First-principles data

| Compound | Space group | Case | Functional | Remark | Result | experiment |
|---|---|---|---|---|---|---|
| Co7Sn | Fm-3m, cubic | - | GGA-PBEsol | - | N(E) within ~0.2 eV of E_F 1.308 states/eV per atom; spin polarization ratio near the Fermi energy -67.17 %; highest spin moment of any atom 1.677 μ_B; E_MAE (easy axis > 0) 0.000 meV/atom; magnetocrystalline anisotropy energy density (positive for an easy axis) 0.000 MJ/m³; orbital moment of the most magnetic element 0.073 μ_B | - |
| YLuCl2Br4 | C2, monoclinic | - | HSE06+D3 | - | d_min(Y–first shell) 2.641 Å; maximum first-shell bond length around yttrium 2.796 Å | - |
| AlB2-type chromium diboride | P6/mmm, hexagonal | (0001) plane strained biaxially by -1.5% | r2SCAN meta-GGA | doubtful | energy relative to the unstrained structure 8.140 meV/atom; average in-plane normal stress (+ tensile, − compressive) -10.92 GPa | - |
| C22H14N2 | P21/c, monoclinic | - | HSE06+D3(BJ) | without LO-TO splitting | top zone-centre optical mode 3618 1/cm | - |
| HfWS2Se2 | Cm, monoclinic | - | optB88-vdW | - | N(E) within ~0.2 eV of E_F 0.562 states/eV per atom | - |
| rock-salt tantalum carbide | Fm-3m, cubic | (111) plane strained biaxially by -2.4% | PET-OMat-S (machine-learned potential) | - | cell volume per atom 10.9 Å3/atom | unstrained TaC (Fm-3m): volume 11.04 Å³/atom (diffraction) |
| RuYF6 | R-3m, rhombohedral | constrained to the RuAuF6 lattice | WC | - | N(E) within ~0.2 eV of E_F 0.834 states/eV per atom; spin polarization ratio near the Fermi energy -99.98 %; highest spin moment of any atom 0.830 μ_B | - |
| TiTaNiGa5 | P4/mmm, tetragonal | constrained to the TiTaNiAl5 lattice | GGA-PBEsol | - | magnetic moment per atom 0.10 Bohr magnetons per atom | - |
| HfMnCoRh | F-43m | +1% uniaxial strain along [001] | rMS-RPBEl | - | N(E) within ~0.2 eV of E_F 0.378 states/eV per atom; Fermi-surface average of v_F 4.205 10⁵ m/s; spin polarization ratio near the Fermi energy 60.73 %; highest spin moment of any atom 3.817 μ_B | - |
| beta-germanium nitride | - | - | AM05 | doubtful | hole effective mass (harmonic mean over directions) 5.703 m₀ | - |
| In2CuTiS4 | Amm2, orthorhombic | - | TASK | - | N(E) within ~0.2 eV of E_F 0.529 states/eV per atom | - |
| AgCu3Bi3 | I4mm, tetragonal | - | HSE06 hybrid DFT | - | calculated VBM–CBM gap 0.00 eV | - |
| Hf2MnCo3 | R-3m, rhombohedral | (0001) plane strained biaxially by -1% | r2SCAN meta-GGA | doubtful | cell volume per atom 13.9 Å3/atom | - |
| LaRuSi2 | Cmcm, orthorhombic | - | GGA-PBEsol | without LO-TO splitting | top zone-centre optical mode 408 1/cm | - |
| Pt2ZnPb2 | P-3m1, trigonal | constrained to the Pt2ZnGa2 lattice | r2SCAN meta-GGA | - | N(E) within ~0.2 eV of E_F 0.381 states/eV per atom; elastic constant C11 341.0 GPa; elastic constant C12 341.4 GPa; elastic constant C13 291.5 GPa; elastic constant C33 538.1 GPa; elastic constant C44 59.71 GPa | - |
| CS2 (carbon disulfide) | C2/c, monoclinic | - | DFT-LDA | - | calculated smallest valence-to-conduction band gap at the same k-point 2.326 eV | - |